With PBEsol+D3(BJ), we obtain for CsSnI3 (cesium tin iodide) (No. 221) (fixed CsSnBr3 cell) a computed bandgap of 0.00 eV. With DFT-PBEsol, we obtain for LaScSe3 (P3m1) a formation energy per atom of -1.70 eV/atom. Calculations on ZrTi3Si4 (Pm) with MACE-MPA-0 (machine-learned potential) (remark: without LO-TO splitting) yield a maximum zone-center phonon frequency (no LO-TO splitting) of 390 1/cm. With HSE06@PBE, we obtain for ZrGeO4 (P-4m2) a computed bandgap of 2.36 eV. Calculations on BiS2Si2V (No. 99) with DFT-PBE yield a D_calc of 5.923 g/cc, an average distance from each atom to its closest neighbor of 2.577 Å, a cell parameter a of 3.591 Å, a lattice parameter c of 8.265 Å and a mean distance d_avg of the 9 nearest atoms from the Bi site of 3.008 Å. Calculations on Cs2I6PbSn (No. 123) with PET-OMat-S (machine-learned potential) yield a lowest Γ-point phonon frequency excluding acoustic modes (imaginary reported as negative) of -36.27 1/cm. With SevenNet-0 (machine-learned potential), we obtain for NbO5Ta (No. 26) (-3% uniaxial deformation along [100]) a ΔE vs. the undeformed cell of 9.386 meV atom⁻¹ and an axial stress under uniaxial loading (tensile positive) of -7.409 GPa. Calculations on AgGeNaO3 (No. 25) with DFT-PBE yield a formation energy per atom of -1.22 eV/atom. Calculations on W2Mo5 (C2/m) with DFT-PBEsol yield a DOS within ~0.2 eV of EF of 0.569 states/eV per atom. With PET-MAD-S 1.6 (machine-learned potential), we obtain for Bi2P2Se3 (No. 166) (remark: doubtful: it relaxed to a cell whose proportions differ from the given one's by over 8%) a V/N of 25.5 Å3/atom. Calculations on a sheet of MnCl2 with DFT-PBEsol yield a computed bandgap of 1.72 eV. In experiments on Cd3Mg (P63/mmc), the band gap is 0 eV (DO_19, a metal, no gap). With DFT-PBE, we obtain for D019 Cd3Mg (No. 194) a computed bandgap of 0.00 eV. With HSEsol, we obtain for BiNaO6Sn2 (No. 146) (at 4 gigapascals) a computed minimum vertical band gap of 4.328 eV. Calculations on C4GePb4Sn (No. 44) with DFT-PBE (remark: doubtful: it includes the strain energy of another functional's geometry) yield a formation energy per atom of 1.21 eV/atom. Calculations on CoLaMg4 (No. 189) with DFT-PBE yield a formation energy per atom of -0.03 eV/atom. With mBJ, we obtain for GeHfO7Sc2 (No. 8) an electron band mass of 2.37 m0. With DFT (LDA), we obtain for Mo3S8Sn (No. 44) (+0.75% equibiaxial strain in (010)) a DOS within ~0.4 eV of EF of 0.226 states/eV per atom. With DFT-PBE, we obtain for high quartz (silica) (-0.8% equibiaxial strain in (10-10)) (remark: doubtful) a directional harmonic mean hole mass ⟨1/mh*⟩⁻¹ of 2.529 m0. With PBE+U, we obtain for Au2CdEu2 (No. 127) a maximum site-projected spin moment of 6.750 μB. Calculations on MgB2H8 (P-3m1) with DFT (LDA) yield a V/N of 8.3 Å3/atom. With DFT-PBE, we obtain for Al4AsSb3 (No. 38) (+0.8% equibiaxial strain in (001)) a lowest Γ-point phonon frequency excluding acoustic modes (imaginary reported as negative) of 51.84 1/cm. Calculations on cotunnite-type calcium hydride (-2.4% equibiaxial strain in (010)) with WC (remark: doubtful: the result may have an error that comes from the set-up or the analysis) yield an electron band mass of 0.71 m0. Calculations on AgCu2Sn (No. 216) with MACE-MPA-0 (machine-learned potential) yield a formation energy per atom of 0.12 eV/atom. With DFT-PBE, we obtain for As4Na2NbTa (No. 12) a mean distance d_avg of the 3 nearest atoms from the As site of 2.642 Å. Calculations on BiGaSe2Te (No. 156) with DFT (LDA) yield a V/N of 25.6 Å3/atom. With PBE+D3(BJ), we obtain for TaMoS2Se2 (P-6m2) a cell parameter a of 3.285 Å, a lattice parameter c of 12.35 Å, a D_calc of 7.182 g/cc, an average distance from each atom to its closest neighbor of 2.500 Å, a minimum distance from Mo to its nearest neighbors of 2.432 Å and a first-shell Mo bond distance (max.) of 2.432 Å. With DFT-PBEsol, we obtain for CsCl-type LiPb a DOS within ~0.2 eV of EF of 0.356 states/eV per atom and a mean Fermi velocity ⟨vF⟩ of 13.70 10⁵ m/s. Measurements on Co2MnSi (Fm-3m) find a volume of 11.09 Å³/atom (diffraction). Calculations on full-Heusler Co2MnSi with vdW-DF-cx yield a V/N of 10.8 Å3/atom. Measurements on unstrained Ge2SSe (alloy, Pnma) find a band gap of 1.28 eV (optical absorption). Calculations on Ge2SSe (No. 26) (-1.5% equibiaxial strain in (001)) with PBE0@PBE yield a computed bandgap of 1.67 eV. As measured, HfSi (Pnma) has a volume of 16.97 Å³/atom (diffraction). With DFT-PBE, we obtain for HfSi (hafnium monosilicide) (No. 63) a V/N of 20.1 Å3/atom. Calculations on AuO2 (Cmcm) with PBE+D3(BJ) (remark: doubtful) yield a cell parameter a of 3.083 Å, a b of 10.60 Å, a lattice parameter c of 5.006 Å, an average distance from each atom to its closest neighbor of 2.019 Å, a minimum distance from Au to its nearest neighbors of 2.017 Å and a first-shell Au bond distance (max.) of 2.024 Å. With DFT-PBE, we obtain for BaNiSnTe4 (No. 82) a V/N of 32.0 Å3/atom.